Compound	Space group	Case	experiment	Method	Result
FeVGe	F-43m	-	-	r2SCAN	density 6.76 g/cm³; cohesive energy 4.52 eV/atom; states at Fermi level 0.43 per eV per atom
CuYTe2	P63mc	-	CuYTe2 (low-temperature trigonal, P-3m1): band gap 0.6 eV (ceramic)	HSE06+D3	calculated band gap 1.06 eV
TcVO6	P1	-	-	r²SCAN, of the electrons alone	refractive index 2.445; birefringence 0.677
BiPd2Pa2	P4/mbm	-	-	r²SCAN+rVV10	density 13.06 g/cm³; energy above competing phases 78 meV/atom; cohesive energy 5.49 eV/atom; states at Fermi level 1.00 per eV per atom
Ti2H3	P-4m2	-	-	PBEsol	volume 8.1 Å³ per atom
U2CsSe6	Immm	-	-	r²SCAN+rVV10	volume 29.2 Å³ per atom
ScAlSi	Cmcm	-	-	r2SCAN	volume 17.2 Å³ per atom
BiPoF	R-3m	-	-	vdW-DF-cx	density 8.98 g/cm³
Ba2InGaO5	Imma	-	-	r2SCAN	formation energy -2.47 eV per atom
Mo3KS3	P63/m	wavelength: 633, thickness: 10	-	r²SCAN+rVV10, for the best-conducting or the mean polarisation	energy of the lowest plasmon for the best-conducting or the mean polarisation 0.85 eV; photon energy at which transitions between bands give an ε2 of 1 for the best-conducting or the mean polarisation 2.04 eV
Pb3AuBa	I4mm	-	-	r2SCAN	net magnetic moment 0.00 μB per atom
ZrTe4Se	Cmcm	-	-	r²SCAN+D4	formation energy -0.64 eV per atom
Ru2Sc4LuLa	Cm	-	-	r2SCAN	density 6.32 g/cm³; cohesive energy 4.92 eV/atom; states at Fermi level 0.82 per eV per atom
AlScF6	R-3	-	-	r2SCAN	density 2.97 g/cm³; energy above competing phases -5 meV/atom; cohesive energy 5.68 eV/atom
Sn6SiO8	F-43m	-	-	HSE06	calculated band gap 2.07 eV
SnCd6Ta2C	R-3m	-	-	PBEsol	formation energy -0.13 eV per atom